* In₄LaRhSi₂ (P4/mmm): HSE06 energy of formation -0.43 eV/atom
* ScZnIn2 (P4/mmm): PBEsol energy of formation -0.38 eV/atom
* HfPo (F-43m): r2SCAN+SOC volume 36.4 Å³/atom; vs experiment: HfPo (P63/mmc): volume = 23.95 Å³/atom (diffraction)
* ordered Ga₀.₅Al₀.₅Se (P-6m2): rMGGAC hole mass (harmonic mean over directions) 0.589 m_e, median energy of the optical transitions 6.151 eV